DFT results

Calculations on tetragonal Pd₅CaSi [P4/mmm] with DFT-PBEsol yield a C33 of 196.6 GPa, a C44 of 48.16 GPa, a polycrystalline Poisson's ratio ν (Hill average) of 0.341, a longitudinal sound velocity vl (polycrystalline) of 4.805 km s⁻¹, a transverse sound velocity vt of the polycrystalline aggregate of 2.358 km s⁻¹ and a θD from the mean sound velocity of 313.4 K. Calculations on monoclinic AuAsS₂ [Pm] with r²SCAN+D4 yield an electron effective mass m* of 0.30 m0. Calculations on tetragonal SnCdK₂S₄ [I4̄2m] ((110) biaxial strain, ε = +1%) with DFT-PBEsol (remark: without LO-TO splitting) yield a highest Γ-point phonon frequency of 344 cm^-1. With HISS, we obtain for tetragonal Ge₃Si₅ [I4̄2m] a theoretical energy gap of 1.3 eV. With GW (G0W0 from PBE), we obtain for rhombohedral MgGeN₂ (magnesium germanium nitride) [R3̄m] a theoretical smallest valence-to-conduction band gap at the same k-point of 4.144 eV. Experimentally, MgGeN2 (Pna21) has a band gap of 4.28 eV (film, optical transmittance). Calculations on Mo4W5 [P-3m1] (+3% shear strain between [1-100] and [0001]) with HISS+SOC yield a theoretical energy gap of 0.0 eV. Calculations on Li7O2Cl3 [I4/mmm] with DFT-r2SCAN yield an average volume per atom of 12 Å³/atom. With DFT-r2SCAN, we obtain for cubic InCuAgSc [F4̄3m] an average volume per atom of 18 Å³/atom. Calculations on hexagonal ZnCsP [P6₃/mmc] with DFT-PBEsol yield an average volume per atom of 27 Å³/atom. With BEEF-vdW, we obtain for orthorhombic ZrHfB₄ [Immm] an average volume per atom of 10 Å³/atom. Calculations on cubic Ru₄NiCo₃ [Im3̄m] with mBEEF (remark: doubtful) yield an enthalpy of formation of 0.2 eV per atom. With SevenNet-0 (machine-learned potential), we obtain for tetragonal CuZrHf₂ [P4/mmm] a C44 of 21.01 GPa, a polycrystalline Poisson's ratio ν (Hill average) of 0.422, a longitudinal sound velocity vl (polycrystalline) of 3.754 km s⁻¹, a transverse sound velocity vt of the polycrystalline aggregate of 1.377 km s⁻¹ and a θD from the mean sound velocity of 171.7 K. With PBEsol+DMFT, we obtain for cubic Sn₂Ni [Fm3̄m] a maximum long-time d-shell magnetic moment in the paramagnetic phase of 0.037 μB, a max. instantaneous d moment of 0.956 μB and a quasi-particle mass in units of the bare band mass of 1.134. Calculations on tetragonal InTaZr₂ [P4/mmm] with DFT-PBEsol yield a bulk resistivity at room temperature of 50 micro-ohm cm. With BEEF-vdW, we obtain for orthorhombic AgPt₂Y₂ [Immm] (in the Y₂Pt₂Cu lattice) (remark: doubtful: the average over energy may be far from the value at the Fermi level itself, and can even change the other way) a density of states within about 0.2 eV of the Fermi energy of 0.589 states/eV per atom. With DFT-PBEsol, we obtain for orthorhombic MgGa₂O₄ (magnesium gallium oxide) [Cmcm] an average volume per atom of 9 Å³/atom.